According to r²SCAN, Ag2B2SeTe3 in C2 (+1.5% biaxial strain in the (001) plane) has a computed smallest direct gap of 1.405 eV.
According to DD-r2SCANH, Mg7HgO8 in Pmmm has a computed smallest direct gap of 5.069 eV.
According to r2SCAN+D3(BJ), In2Ga2Se3Te in No. 8 (+1% biaxial strain parallel to (100)) has a computed smallest direct gap of 0.687 eV.
According to rev-vdW-DF2, Sc2InBN4 in No. 160 has a computed smallest direct gap of 1.194 eV.
According to HSE06, ScAlCO in No. 186 (-1.6% [1-100] uniaxial strain) has a computed smallest direct gap of 3.407 eV.
At the B1WC level, CsBr2 in No. 12 shows a computed smallest direct gap of 3.115 eV.
As measured, LaLuO3 (Pnma) has an optical gap of 5.6 eV (at an unstated temperature, on a single crystal). At the HSE06 level, LaLuO3 in Pnma shows a computed smallest direct gap of 6.366 eV.
Measurements on unstrained MgTe (F-43m) find a band gap of 3.5 eV (quoted in the Experimental column of Table 1). According to rev-vdW-DF2, B8 MgTe (+4.5% shear deformation between [1-100] and [11-20]) has a computed smallest direct gap of 1.782 eV.